Formula; Symmetry; System; Theory; Remark; Result; expt.
MgAgZn2; Fm-3m; at 4 GPa; DFT (LDA); -; "D(E) averaged from about 0.2 eV below to about 0.2 eV above EF 0.230 states/eV per atom; ⟨vF⟩ 12.73 10⁵ m/s"; -
rock-salt scandium phosphide; -; at 16 GPa; DFT-PBEsol; -; D(E) averaged from about 0.2 eV below to about 0.2 eV above EF 0.136 states/eV per atom; -
Li2TlPb; Fm-3m, No. 225; at the lattice parameters of Li2CdPb; DFT (LDA); doubtful; "D(E) averaged from about 0.2 eV below to about 0.2 eV above EF 0.424 states/eV per atom; ⟨vF⟩ 10.66 10⁵ m/s"; -
LaNiAl2; Cmmm, No. 65; (001)-plane biaxial strain: +1.5%; LAK; -; D(E) averaged from about 0.2 eV below to about 0.2 eV above EF 0.679 states/eV per atom; -
IrWO5; Amm2, No. 38; -; DFT-PBE; -; D(E) averaged from about 0.2 eV below to about 0.2 eV above EF 0.264 states/eV per atom; -
Hg5Se2Te3; R-3m; -; rSCAN; doubtful; D(E) averaged from about 0.2 eV below to about 0.2 eV above EF 0.443 states/eV per atom; -
In2TeP; Imma, No. 74; -; PBE+D3(BJ); -; D(E) averaged from about 0.2 eV below to about 0.2 eV above EF 0.203 states/eV per atom; -
Pt6GeSi2; P31m, No. 157; at 8 GPa; DFT-PBEsol; -; D(E) averaged from about 0.2 eV below to about 0.2 eV above EF 0.177 states/eV per atom; -
D03 triiron silicide; -; -; DFT (LDA); -; "D(E) averaged from about 0.2 eV below to about 0.2 eV above EF 0.809 states/eV per atom; ⟨vF⟩ 2.393 10⁵ m/s; spin polarization near the Fermi level -8.55 %; largest single-site spin moment (m_max) 2.490 μB"; ordered moment = 2.4 μB (for Fe)
LaCu2; P6/mmm, No. 191; -; PW91; -; D(E) averaged from about 0.2 eV below to about 0.2 eV above EF 0.646 states/eV per atom; -
HfZrN2; P4/mmm, No. 123; uniaxial [110] strain of -1.5%; DFT (LDA); -; "D(E) averaged from about 0.2 eV below to about 0.2 eV above EF 0.315 states/eV per atom; ⟨vF⟩ 9.905 10⁵ m/s"; -
Hg5S4Se; Immm, No. 71; -; SCAN; doubtful; D(E) averaged from about 0.2 eV below to about 0.2 eV above EF 0.377 states/eV per atom; -
In2BiF; P4/nmm, No. 129; (001)-plane biaxial strain: -0.8%; r2SCAN+rVV10; -; D(E) averaged from about 0.2 eV below to about 0.2 eV above EF 0.243 states/eV per atom; -
VSSe; P3m1, No. 156; (0001)-plane biaxial strain: +1.6%; DFT (LDA); -; "D(E) averaged from about 0.2 eV below to about 0.2 eV above EF 0.837 states/eV per atom; largest single-site spin moment (m_max) 0.019 μB"; -
Fe4Co; R-3m; -3.6% biaxial strain in the (0001) plane; DFT-PBEsol; doubtful; "D(E) averaged from about 0.2 eV below to about 0.2 eV above EF 1.522 states/eV per atom; strain energy 66.36 meV atom⁻¹; avg. in-plane stress (+ = tension) -32.46 GPa"; -
TiMoSe2S2; P-6m2, No. 187; (0001)-plane biaxial strain: -1%; PBE+D3(BJ); -; "D(E) averaged from about 0.2 eV below to about 0.2 eV above EF 0.238 states/eV per atom; strain energy 2.524 meV atom⁻¹; avg. in-plane stress (+ = tension) -1.836 GPa"; -